Within PBEsol, CsH2N (space group Cm) is found to have a static permittivity of 25. Within PBEsol, In2Ga4AlP7 (space group #44) (remark: doubtful) is found to have a static permittivity of 13. Within r²SCAN, Y3ScO6 (space group #148) (+2% [11-20] uniaxial strain) is found to have a static permittivity of 13. Within r²SCAN, K2PtS2 (space group #36) is found to have a static permittivity of 8. Ga2Al5InN8 (space group Pm) was studied in PBEsol, where its static permittivity equals 10. Zn4InGaO7 (space group #194) (+3% axial strain along [1-100] at fixed cross-section) was studied in PBEsol (remark: doubtful), where its static permittivity equals 12. Within r²SCAN, K2CdSnO4 (space group #82) is found to have a static permittivity of 11. Within r²SCAN, LiCuInAlTe4 (space group I-4) (+3% uniaxial strain along [110]) is found to have a static permittivity of 10. As measured, unstrained Sr3Ti2O7 (I4/mmm) has a static permittivity of 57.9 (ceramic, at 2.5 GHz). Within PBEsol, Ruddlesden–Popper Sr3Ti2O7 (shear strain of +0.75% between the [100] and [001] directions) is found to have a static permittivity of 130. Within r²SCAN, YSc5WO12 (space group #1) (-2% (001) biaxial strain) is found to have a static permittivity of 27. Within r2SCAN+D3(BJ)-ATM, K3Zn2F7 (space group #139) is found to have a static permittivity of 7. Within PBEsol, ordered Ba0.5Sr0.5YSe3 (space group #8) is found to have a static permittivity of 15. Measurements on ZnV2O6 (C2/m) find a static permittivity of 14.6 (polycrystal, microwave dielectric measurement). Within r²SCAN, zinc metavanadate (space group #38) is found to have a static permittivity of 13. ordered Cs2.5Rb0.5AuBr2 (space group #5) was studied in PBEsol, where its static permittivity equals 6. Within r²SCAN, changchengite (IrBiS) is found to have a static permittivity of 26. BaS3 (space group Aea2) (+1.2% uniaxial strain along [010]) was studied in r²SCAN, where its static permittivity equals 9. When unstrained CaSnO3 (perovskite, Pnma) is measured, the static permittivity is 14 (ceramic, 293 K, at 1 MHz). CaSnO3 (space group R-3) (-2% biaxial strain in the (0001) plane) was studied in r²SCAN, where its static permittivity equals 10. ordered In0.5Al0.5S0.5Te0.5 (space group #6) was studied in PBEsol, where its static permittivity equals 21. Within PBEsol, Cs2BiOF5 (space group I4mm) (on the lattice of Cs2VOF5) is found to have a static permittivity of 6. Within r²SCAN, ordered MgS0.2Se0.8 (space group #139) (biaxially strained by +1.5% in the (001) plane, cell otherwise fixed) is found to have a static permittivity of 24. NaH2N (space group #59) was studied in r2SCAN+D4, where its static permittivity equals 17. Experimentally, unstrained SrAl0.5Ta0.5O3 (alloy, cubic perovskite, Fm-3m) has a static permittivity of 11.8 (90 K, at 10 kHz). Within PBEsol, strontium aluminum tantalate (space group #148) (in the Ca2AlTaO6 lattice) is found to have a static permittivity of 19. RbBiSTe (space group #160) was studied in r²SCAN, where its static permittivity equals 42. Rb2NaInF6 (space group I4/m) was studied in PBEsol, where its static permittivity equals 9.